Computed values

Compound & Symmetry & System & Functional & Remark & Result & experiment \\
\hline
HfTiO4 & I41/a & - & DFT-r2SCAN & - & electronic permittivity 5.32; lowest optical vibration at Γ 130 cm⁻¹; highest vibration at Γ, with the longitudinal shift 839 cm⁻¹; mean frequency of the polar vibrations 175 cm⁻¹ & - \\
TiSn3O8 & Pc & carriers: electrons & DFT-HSE06 & - & electron mass in HSE06, in the lightest direction 0.27 mₑ; electron mass in HSE06, in the heaviest direction 8.56 mₑ; assured density-of-states mass of the electrons in HSE06 0.58 mₑ; complexity factor of the electrons in HSE06 1.5; assured complexity factor of the electrons in HSE06 1.5; least vertical distance from the electrons' band to the next, near its edge, in HSE06 0.64 eV & - \\
LiAlTe2 & I-42d & - & DFT-r2SCAN & - & volume 30 Å³/atom & - \\
In$_2$WO$_4$(01$\bar{1}$2) slab & P$\bar{3}$m1 & - & DFT-r2SCAN & perhaps lowered by a distortion & surface energy 0.0 J/m2 & - \\
ordered Mg$_{0.75}$Zn$_{0.25}$S & P$\bar{4}$3m & - & DD-RSH-CAM with spin-orbit coupling & - & calculated excess of the least direct gap over the band gap by DD-RSH-CAM 0.00 eV & - \\
ZrNbC$_2$ & R$\bar{3}$m & - & DFT-r2SCAN & - & energy of formation -0.8 eV/atom & - \\
Y7O6F9 & Aem2 & - & DFT-r2SCAN & - & net moment 0.0 μB/atom & - \\
InGaTe$_3$Se$_2$ & Cm & - & DFT-r2SCAN & - & volume 34 Å³/atom & - \\
RbNiO$_2$ & Pbca & - & r2SCAN+U & - & bulk modulus 65 GPa & - \\
half-Heusler TaCoSn & - & - & r2SCAN+rVV10 & - & net moment 0.0 μB/atom & - \\
ThHfZr$_4$Ge$_2$O$_{16}$(111) slab & P2 & - & DFT-r2SCAN & - & surface energy 1.4 J/m2 & - \\
Ta2ZnAl5 & P4/mmm & (112) surface & DFT-r2SCAN & - & work function 4.3 eV & - \\
Ti$_3$CN$_2$ & C2/m & - & DFT-r2SCAN & - & calculated band gap 0.0 eV & - \\
In$_2$TeS$_4$ & I4/m & - & r2SCAN+rVV10 & - & electrons' distance to the next band at their edge 1.13 eV; holes' least distance to the next band, among the states near their edge 0.36 eV; hole mass in the lightest direction 2.25 mₑ; hole mass in the heaviest direction 2.77 mₑ; distance from the holes' edge to the other spin's 0.00 eV; holes' distance to the next band at their edge 0.42 eV & - \\
Pb$_7$Sb$_2$F$_{20}$ & C2/m & - & r2SCAN+rVV10 & without LO-TO splitting & top optical phonon 540 cm-1 & - \\
Ba2AuP & Fm-3m & - & DFT-r2SCAN & - & bulk modulus 41 GPa & - \\
cubic sodium tungsten bronze (NaWO$_3$) & - & - & DFT-r2SCAN & - & energy of formation -2.3 eV/atom & - \\
ZnSc8Hf3Zr4N16 & R3m & - & r2SCAN, for the best-conducting or the mean polarisation & - & energy of the lowest plasmon for the best-conducting or the mean polarisation 2.14 eV & - \\
RbBiO2 & Pbcm & - & DFT-r2SCAN & - & electronic permittivity by r2SCAN 3.64 & - \\
SrZn$_2$Sb$_2$ & Pnma & - & DFT-HSE06 & - & calculated least direct gap 0.61 eV & SrZn2Sb2 (P-3m1): band gap = 0.27 eV (polycrystal, thermal gap from the Seebeck maximum) \\
PtHfO$_4$ & P2/c & - & r2SCAN, Reuss's bound at 300 K & - & Reuss bulk modulus at 300 K by r2SCAN 213.0 GPa & - \\
AgBi$_5$S$_8$ & C2/m & temperature: 600, bands: hse06, carriers: holes, doping: 19 & phonons at Γ and the response to a field (r2SCAN) & - & polar phonon's effective energy 25 meV & - \\
LaSbSiO6 & P312 & - & DFT-HSE06 & - & calculated band gap 5.8 eV & - \\
trirutile Ta$_2$VO$_6$ & - & - & r2SCAN+U & - & volume 12 Å³/atom & volume = 11.05 Å³/atom (diffraction) \\